1. rutile-type silicon dioxide, ε_[100] = -2%, uniaxial: r²SCAN calculated smallest direct gap 6.615 eV; vs observed: unstrained SiO2 (P42/mnm): optical gap 8.75 eV (single crystal, 290 K, optical absorption threshold)
2. AgNCO (Cmcm, #63), biaxially strained by +1.6% in the (010) plane: LDA (remark: doubtful: it relaxed to a cell whose proportions differ from the given one's by over 8%) calculated smallest direct gap 2.237 eV
3. SrGeV2O8 (C2/m): LDA calculated smallest direct gap 3.267 eV
4. iodine trifluoride (Cmc2_1, #36), at 4 GPa: DSH calculated smallest direct gap 4.167 eV